Computed values

Q: What does r2SCAN+rVV10 give for C10H10F2N2O4 [P21]?
A: The volume is 8.8 Å^3/atom.

Task: estimate the r²SCAN result for orthorhombic BaInSi [Imma, no. 74].
Answer: volume 29.0 Å^3/atom

Task: estimate the r²SCAN result for tetragonal W$_4$Mn [I4/m, no. 87].
Answer: volume 15.3 Å^3/atom

Task: estimate the r²SCAN result for YPdTl [P-62m].
Answer: volume 22.1 Å^3/atom
Experiment gives YPdTl (P-62m) a volume of 21.67 Å³/atom (diffraction).

Q: What does r²SCAN give for trigonal Li$_2$GeF$_6$ [P321, no. 150]?
A: The volume is 10.3 Å^3/atom.
In the lab, it shows a volume of 10.48 Å³/atom (diffraction).

Task: estimate the r²SCAN result for orthorhombic Zr$_6$CoZn$_5$ [Immm, no. 71].
Answer: volume 18.1 Å^3/atom

Task: estimate the r2SCAN+U result for tetragonal SrEuMnO$_4$ [I4mm, no. 107].
Answer: volume 12.9 Å^3/atom

Task: estimate the r²SCAN result for orthorhombic La$_2$Ni$_4$Cu$_5$ [Fmmm, no. 69].
Answer: volume 15.6 Å^3/atom

Q: What does r2SCAN+rVV10 give for monoclinic Bi$_3$Te$_2$Se$_2$ [C2/m, no. 12]?
A: The volume is 32.8 Å^3/atom.

Task: estimate the r²SCAN result for Zr4InC2As [P-6m2].
Answer: volume 17.5 Å^3/atom

Task: estimate the r²SCAN result for tetragonal Zr$_2$AuZn [P4/mmm, no. 123].
Answer: volume 19.0 Å^3/atom

Task: estimate the r2SCAN+rVV10 result for monoclinic Cs$_2$Ag$_2$CaBr$_6$ [C2/m, no. 12].
Answer: volume 35.0 Å^3/atom

Q: What does r²SCAN give for CaAu4Ga2 [I4/mmm]?
A: The volume is 18.6 Å^3/atom.

Q: What does r²SCAN give for tetragonal TaCo$_2$Al$_5$ [I4/mmm, no. 139]?
A: The volume is 13.5 Å^3/atom.

Task: estimate the r²SCAN result for Ba2AuZn3In4 [P-4m2].
Answer: volume 25.8 Å^3/atom

Task: estimate the r²SCAN result for Li2HgAlF8 [Cmmm].
Answer: volume 11.1 Å^3/atom

Task: estimate the r2SCAN+rVV10 result for K3PrBi2Se6 [C2/m].
Answer: volume 30.3 Å^3/atom

Task: estimate the r²SCAN result for tetragonal Y$_2$PdAl [P4/mmm, no. 123].
Answer: volume 22.6 Å^3/atom

Q: What does r²SCAN give for Zr6Co2Pd [Immm]?
A: The volume is 19.3 Å^3/atom.

Task: estimate the r2SCAN+rVV10 result for hexagonal BaCuBi [P6$_3$/mmc, no. 194].
Answer: volume 30.2 Å^3/atom
Experimentally, it has a volume of 30.43 Å³/atom (diffraction).

Task: estimate the r2SCAN+U result for orthorhombic NiMnFeO$_4$ [Imma, no. 74].
Answer: volume 10.4 Å^3/atom

Q: What does r²SCAN give for orthorhombic RhSbO$_4$ [Pnc2, no. 30]?
A: The volume is 11.0 Å^3/atom.

Q: What does r²SCAN give for orthorhombic Ba$_2$Pd [Pnnm, no. 58]?
A: The volume is 45.0 Å^3/atom.

Task: estimate the r2SCAN+U result for triclinic Mn$_3$(P$_2$O$_7$)$_2$ [P1, no. 1].
Answer: volume 14.0 Å^3/atom